{"formula": "La6Zn4AlSn", "sg": "I4/mmm", "xc": "DFT-PBEsol", "volume [Å³/atom]": 26.0}
{"formula": "wurtzite-stannite CdCu2SiS4", "xc": "DFT-HSE06", "volume [Å³/atom]": 19.5, "observed": "volume = 19.24 Å³/atom (diffraction)"}
{"formula": "Sn5PbTe6", "sg": "P-31m", "xc": "DFT (LDA)", "volume [Å³/atom]": 31.4}
{"formula": "ordered K0.5Na0.5PbBr3", "sg": "R3", "case": "uniaxially strained by +2.4% along [1-100]", "xc": "BEEF-vdW", "volume [Å³/atom]": 38.1}
{"formula": "Ag2MgGeTe4", "sg": "I-4", "xc": "DFT-PBEsol", "volume [Å³/atom]": 31.0}
{"formula": "ordered Ga0.5Al0.5N", "sg": "R-3m", "case": "at 4 GPa", "xc": "DFT-HSE06", "volume [Å³/atom]": 8.7}
{"formula": "Sc2Ti3N4", "sg": "P-3m1", "xc": "optB88-vdW", "volume [Å³/atom]": 11.3}
{"formula": "W3Pt", "sg": "P2/m", "xc": "MACE-MPA-0 (machine-learned potential)", "volume [Å³/atom]": 15.9}
{"formula": "CaPdRuGe2", "sg": "I-4m2", "xc": "r²SCAN+rVV10", "volume [Å³/atom]": 17.9}
{"formula": "ordered MnGe0.5Si0.5As2", "sg": "I-4", "xc": "SevenNet-l3i5 (machine-learned potential)", "remark": "not the ground state", "volume [Å³/atom]": 23.7}
{"formula": "I8Br3Cl", "sg": "P1", "xc": "PET-OMat-S+D3(BJ) (machine-learned potential)", "volume [Å³/atom]": 38.8}
{"formula": "Li2SrSnTeSe3", "sg": "Cm", "xc": "DFT-PBEsol", "volume [Å³/atom]": 26.2}
{"formula": "SrZnSi", "sg": "P63/mmc", "xc": "DFT-r2SCAN", "volume [Å³/atom]": 23.8}
{"formula": "Ni5Ge", "sg": "C2/m", "xc": "MACE-MPA-0 (machine-learned potential)", "volume [Å³/atom]": 11.2}
{"formula": "ordered ZnSnS1.5Se0.5", "sg": "Cm", "xc": "DFT-PBEsol", "volume [Å³/atom]": 22.1}
{"formula": "SrVNO2", "sg": "Ima2", "xc": "DFT-HSE06", "volume [Å³/atom]": 12.0}